We ran PET-OMAD-S+D3(BJ) (machine-learned potential) on a sheet of WSSe (space group R3m) (layer count 1) and found that its cleaving energy is 0.9 J/m².

We ran MACE-MPA-0 (machine-learned potential) on Ni4CdZnO8 (space group F-43m) and found that its volume per atom is 11 Å³ per atom.

When the (010) surface plane of RuLi2Sb2 (space group Cmcm) (t_film = 21.0 Å) is calculated with PBEsol, the mean nearest-neighbour distance is 2.724 angstrom, the film thickness measured between the outermost atomic centers is 18.78 angstrom and the separation of the closest pair of atoms is 2.437 angstrom.

When the (010) surface plane of orthorhombic magnesium silicon nitride (space group Pna21) (t_film = 13.0 Å) is calculated with HSE06@PBE, the computed minimum vertical band gap is 4.473 eV. As measured, MgSiN2 (Pna21) has a smallest direct gap of 6.35 eV (film, optical transmittance).

We ran HSE06@PBE on cubic cesium lead chloride and found that its computed E_g is 2.7 eV.

When the (111) surface plane of potassium hexachloropalladate(IV) (K2PdCl6) (space group Fm-3m) (t_film = 23.0 Å) is calculated with LDA, the E_vac − E_VBM is 7.0 eV.

We ran PBEsol on Ge_Al in AlInMgO4 (space group R3m) (1 of 4 replaced) and found that its computed largest eigenvalue gap in the neighborhood of the Fermi level is 2.076 eV and its computed HOMO-LUMO gap is 0.000 eV.

We ran PBEsol on In12P6BiSb4As (space group Cm) and found that its ΔE_f is -0.1 eV atom⁻¹.

When SrTe2O6 (space group Cmcm) is calculated with r²SCAN, the ΔE_f is -1.6 eV atom⁻¹.

When YLaCl6 (space group P-6) is calculated with r²SCAN (remark: doubtful), the m_h* (harmonic average over directions) is 1.719 m_e.

We ran SevenNet-0 (machine-learned potential) on Cu3CdTh8 (space group P422) and found that its v_t (polycrystal) is 1.145 km s⁻¹ and its θ_D from the mean sound velocity is 129.3 K.

When PtAg3 (space group Pm-3m) is calculated with PBE, the density of states N(E) averaged over approximately E_F ± 0.2 eV is 0.329 states/eV per atom and the ⟨v_F⟩ is 8.629 10⁵ m/s.

When the (11-20) surface plane of Al4AsSb3 (space group R3m) (t_film = 4.3 Å) is calculated with PBEsol, the surface energy γ is 0.5 J/m².

We ran HSE06@PBE on M-type yttrium tantalate and found that its computed largest eigenvalue gap in the neighborhood of the Fermi level is 5.921 eV and its computed HOMO-LUMO gap is 5.921 eV. As measured, YTaO4 (C2/c) has an optical gap of 5.0 eV (single crystal, absorption edge from Tauc plots of polarized transmittance).

When neutral Vac_O (site 2 of 5) in Zn4MgO5 (space group R3m) (30-atom host supercell) is calculated with PBE+rVV10L, the computed largest eigenvalue gap in the neighborhood of the Fermi level is 0.743 eV and the computed HOMO-LUMO gap is 0.743 eV. In experiments on Mg0.2Zn0.8O (wurtzite, P63mc), the band gap is 3.58 eV (film, 300 K, UV-Vis transmittance and reflectance).

When lanthanum arsenate (LaAsO4) (space group I41/amd) is calculated with r²SCAN (remark: doubtful: it includes the strain energy of another functional's geometry), the ΔE_f is -2.6 eV atom⁻¹. Experimentally, LaAsO4 (P21/c) has a formation enthalpy of -1556.9 kJ/mol, or -2.6894 eV/atom (298 K).